formula  symmetry  system  measured  theory  remark  result
Ga2Y  No. 191  -  formation enthalpy -204 kJ/mol (give or take 0.024, by direct synthesis calorimetry)  vdW-DF3-opt2  -  heat of formation -0.69 eV/atom
tetragonal TlInTe2  I4/mcm  -  volume 32.38 Å³/atom (diffraction)  rVV10  -  mean atomic volume 34.5 A^3/atom
B1 MgO  -  -  a = 4.21 Å (face-centered cubic, single crystal)  BLYP  -  a 4.274 angstrom
wüstite (FeO)  -  on the r2SCAN+U structure  -  B3LYP  -  computed bandgap 2.76 eV
Al3SrLiN4  No. 2  -  -  BLYP  -  a 5.926 angstrom; cell length b 7.581 angstrom; cell parameter along the c axis 10.049 angstrom; angle between the b and c axes 83.84 °; β angle 76.92 °; unit cell angle ∠(a, b) 79.66 °
cubic TaKO3  -  -  C44 107.1 GPa  SCAN  -  elastic tensor component C33 472 GPa; elastic tensor component C44 109 GPa; elastic tensor component C66 109 GPa
tetragonal Mo2N  -  -  a = 4.204 Å (β, tetragonal)  revPBE+D3  -  a 4.214 angstrom; cell parameter along the c axis 7.856 angstrom
zincblende BP  No. 216  -  a = 4.538 Å (zinc blende, single crystal, 100 K, single-crystal XRD)  rev-vdW-DF2  -  a 4.542 angstrom
chromite (Cr2FeO4)  -  -  shear modulus 104.9 GPa (chromite, spinel, single crystal, 298 K), C11 322.5 GPa (chromite, single crystal, 298 K), C12 144 GPa (chromite, spinel, single crystal, 298 K)  optB86b-vdW  -  orientation-averaged shear modulus G 58.6 GPa; isotropic Young's modulus 159 GPa; isotropic transverse contraction ratio 0.358; elastic tensor component C11 247 GPa; elastic tensor component C12 158 GPa; elastic tensor component C13 158 GPa
pyrite CoS2  -  -  -  rVV10  -  orientation-averaged shear modulus G 63.4 GPa; isotropic Young's modulus 161 GPa; isotropic transverse contraction ratio 0.268; elastic tensor component C11 193 GPa; elastic tensor component C12 76.4 GPa; elastic tensor component C13 76.4 GPa
melonite (NiTe2)  -  -  -  BEEF-vdW  -  m_spin(Ni) 0.00 μB
In2EuAs2  No. 194  -  In2EuAs2 (P63/mmc): band gap 0.1 eV (doped, infrared interband onset)  B3LYP  -  computed bandgap 0.00 eV
InLi  No. 227  -  C44 26.66 GPa (single crystal, 293 K, ultrasonic)  revPBE  -  elastic tensor component C33 30.8 GPa; elastic tensor component C44 22.4 GPa; elastic tensor component C66 22.4 GPa
TbRbSe2  No. 166  -  -  HSEsol  -  heat of formation -1.97 eV/atom
pyrochlore Hf2La2O7  -  -  highest zone-centre phonon 755 cm⁻¹ (pyrochlore, powder, highest Raman-active mode, F2g, Raman spectroscopy)  vdW-DF-cx  without LO-TO splitting  highest Γ-point phonon frequency 756 1/cm
HgBaSe2  No. 26  -  a = 4.358, b = 14.881, c = 7.59 Å (153 K, diffraction, on the paper's own axes)  SCAN  -  a 4.402 angstrom; cell length b 14.989 angstrom; cell parameter along the c axis 7.656 angstrom